First-principles data

At the rVV10 level, LiAlSi2O6 (space group C2/c, no. 15) shows an a-axis lattice constant of 9.602 angstrom, a lattice parameter b of 8.459 angstrom, a c of 5.277 angstrom and a β of 110.52 deg. Experiment gives LiAlSi2O6 (C2/c) a = 9.465, b = 8.393, c = 5.219 Å (single crystal, single-crystal XRD at ambient pressure, on the paper's own axes).
According to G0W0 and the Bethe-Salpeter equation, for the lowest exciton, which may be dark or indirect, cesium triborate (space group P212121, no. 19) (r2SCAN-optimized structure) has a computed opt. band gap of 7.78 eV. Measurements on it find an optical gap of 7.42 eV (absorption edge).
At the PBEsol level, cubic cobalt(II) oxide (space group Fm-3m, no. 225) (remark: without LO-TO splitting) shows a maximum zone-center phonon frequency (no LO-TO splitting) of 372 cm⁻¹. As measured, CoO (Fm-3m) has a highest zone-centre phonon of 335.2 cm⁻¹ (295 K, infrared reflectivity).
At the vdW-DF2 level, chalcopyrite silver gallium telluride (remark: without LO-TO splitting) shows a maximum zone-center phonon frequency (no LO-TO splitting) of 169 cm⁻¹.
At the PBE+D3 level, holmium manganite (space group P63cm, no. 185) (remark: 4f moments left out) shows a Mn spin moment of 3.03 μB. In the lab, it shows an ordered moment of 3.5 μB (hexagonal, for Mn, 4.2 K).
According to optB88-vdW, BaV2O6·H2O (space group P212121) has an a-axis lattice constant of 7.383 angstrom, a lattice parameter b of 9.013 angstrom and a c of 9.787 angstrom.
According to r2SCAN, chalcopyrite silver aluminium sulfide has a volume per atom of 21.2 Å^3/atom. In experiments on it, the volume is 20.80 Å³/atom (diffraction).
According to MS2, ScNi2 (space group Fd-3m, no. 227) has a formation energy per atom of -0.47 eV atom⁻¹. When it is measured, the formation enthalpy is -0.4457 eV/atom (powder, direct synthesis calorimetry).
At the PBEsol level, δ-Er2S3 (space group P21/m) shows a formation energy per atom of -2.12 eV atom⁻¹.
According to r²SCANh, B1 rubidium bromide (geometry optimized at the r²SCAN+rVV10 level) has a computed band gap of 5.60 eV. Experiment gives it a band gap of 7.7 eV (single crystal).
At the LAK level, fluorite thoria shows a G_iso of 87.4 GPa, an aggregate Young's modulus of 227 GPa, an effective isotropic Poisson ratio of 0.300, an elastic constant C11 of 358 GPa, an elastic constant C12 of 104 GPa and an elastic constant C13 of 104 GPa. When it is measured, the shear modulus is 98.1 GPa (ceramic, 293 K, 1.7% porosity, 98% purity, sintered at 1850 C), the Young's modulus is 240 GPa (cubic), the Poisson's ratio is 0.28 (fluorite, 298 K), the C11 is 367 GPa (fluorite, single crystal, 300 K, ultrasonic pulse-echo) and the C12 is 106 GPa (cubic, single crystal, 298 K).
According to vdW-DF-cx, orthorhombic lead(II) chloride has a formation energy per atom of -1.31 eV atom⁻¹. Measurements on it find a formation enthalpy of -359.4 kJ/mol, or -1.242 eV/atom (298 K).
At the rev-vdW-DF2, Reuss's bound, as under hydrostatic pressure level, BaMnF4 (space group Cmc21) shows an incompressibility of 50 GPa.
According to PBE, LiBaB9O15 (space group R-3c, no. 167) has a volume per atom of 11.9 Å^3/atom. When it is measured, the volume is 11.37 Å³/atom (293 K, diffraction).
At the HSE06+D3 level, CsCdAuS2 (space group Cmme) shows a formation energy per atom of -0.82 eV atom⁻¹.
According to revTPSS, beta-gallium(III) oxide (space group C2/m, no. 12) has a formation energy per atom of -1.88 eV atom⁻¹. Experimentally, it has a formation enthalpy of -1090 kJ/mol, or -2.26 eV/atom (monoclinic beta).
At the PBE+D3 level, RbBiGeS4 (space group P21/c, no. 14) shows a volume per atom of 26.7 Å^3/atom. In experiments on it, the volume is 27.41 Å³/atom (153 K, diffraction).
At the HSE06 level, gadolinium monosilicide (space group Pnma, no. 62) shows a net spin moment of 3.75 μB/atom. Experiment gives it a saturation moment per atom of 3.65 μB (single crystal, in a saturating field, 4.2 K, pulsed-field magnetization up to 40 T).
According to revTPSS, Mg10Si3O14(OH)4 (space group Pnn2, no. 34) has a volume per atom of 9.0 Å^3/atom. Experiment gives it a volume of 8.94 Å³/atom (diffraction).
At the r2SCAN level, PbTaSe2 (space group P-6m2, no. 187) shows a volume per atom of 24.5 Å^3/atom. As measured, it has a volume of 23.96 Å³/atom (diffraction).
According to optB86b-vdW, NdGaO3 (space group Pnma) has an a-axis lattice constant of 5.563 angstrom, a lattice parameter b of 7.750 angstrom and a c of 5.442 angstrom. When NdGaO3 (Pnma) is measured, a = 3.841 Å (perovskite, pseudocubic lattice parameter, on the paper's own axes).
At the B3LYP level, LuCoC2 (space group Amm2) shows an a-axis lattice constant of 3.471 angstrom, a lattice parameter b of 4.448 angstrom and a c of 6.055 angstrom. As measured, LuCoC2 (Amm2) has a = 3.421, b = 4.488, c = 5.989 Å (295 K, powder X-ray diffraction, on the paper's own axes).
At the PBE0, Reuss's bound, as under hydrostatic pressure level, delafossite palladium cobaltate shows an incompressibility of 227 GPa. As measured, it has a bulk modulus of 224 GPa (delafossite, 3rd-order Birch-Murnaghan fit, high-pressure XRD).
At the MS2 level, Fe2MnGa (space group Fm-3m, no. 225) shows an a-axis lattice constant of 5.675 angstrom.
According to HSE06, wurtz-kesterite Li2ZnSnSe4 has a formation energy per atom of -0.94 eV atom⁻¹.
According to HSE06, B3 beryllium sulfide (r2SCAN-optimized structure) has a computed band gap of 4.09 eV. Measurements on it find a band gap of 5.5 eV.
At the HSE06 level, P2Se5 (space group P21/c) shows a computed band gap of 2.41 eV.
According to r²SCAN+rVV10, 2H-tin disulfide (space group P-3m1, no. 164) has an ε(0) of 13.1. When SnS2 (P-3m1) is measured, the static permittivity is 6.2 (along c).
According to r²SCAN+rVV10, scheelite strontium tungstate (space group I41/a, no. 88) has a maximum Gamma-point phonon wavenumber with the LO-TO correction of 935 cm⁻¹.
At the G₀W₀@PBE level, defect chalcopyrite mercury thiogallate (r2SCAN-optimized structure) shows a computed direct band gap of 2.67 eV. Measurements on it find a smallest direct gap of 2.84 eV (thiogallate, 300 K, optical).
At the B3LYP level, Sr-åkermanite (strontium magnesium disilicate) (space group P-421m, no. 113) shows a formation energy per atom of -3.27 eV atom⁻¹. In the lab, it shows a formation enthalpy of -921.74 kcal/mol, or -3.3309 eV/atom (298 K).
At the PBE0 level, EuBiW2O9 (space group Pnma, no. 62) shows a volume per atom of 14.1 Å^3/atom. As measured, it has a volume of 13.99 Å³/atom (293 K, diffraction).